First-principles data

Cu3ZnO4 (Pm-3m) was studied in GGA-PBEsol, where its average volume per atom equals 9.3 Å³ per atom.
Within GGA-PBEsol, Sc2HfIn3 (P4/mmm) is found to have an average volume per atom of 21.2 Å³ per atom.
Within GGA-PBEsol, Ga5N3SeS2 (Pmm2) is found to have an average volume per atom of 15.3 Å³ per atom.
Within GGA-PBEsol, Cd6K3Rb3AsP5 (P31m) is found to have an average volume per atom of 28.4 Å³ per atom.
MgP4 (P21/c) was studied in r²SCAN, where its average volume per atom equals 19.6 Å³ per atom. Experiment gives it a volume of 19.46 Å³/atom (diffraction).
PbZrCaSrO6 (R3) was studied in HSE, where its average volume per atom equals 13.9 Å³ per atom.
Within HSE, lanthanum oxide (R-3c) is found to have an average volume per atom of 17.6 Å³ per atom. As measured, La2O3 (Ia-3) has a volume of 18.62 Å³/atom (diffraction).
Ag2Cu7Al3 (Imm2) was studied in r²SCAN, where its average volume per atom equals 13.1 Å³ per atom.
Ba2CdTeO6 (Fm-3m) was studied in HSE, where its average volume per atom equals 14.6 Å³ per atom.
Bi2Ti (Fddd) was studied in PET-OMat-S (machine-learned potential), where its average volume per atom equals 24.6 Å³ per atom.
Within r²SCAN, Mg3HgSe2Te2 (Amm2) is found to have an average volume per atom of 30.5 Å³ per atom.
Within MACE-MPA-0 (machine-learned potential), PtIr8 (I4/mmm) is found to have an average volume per atom of 14.4 Å³ per atom.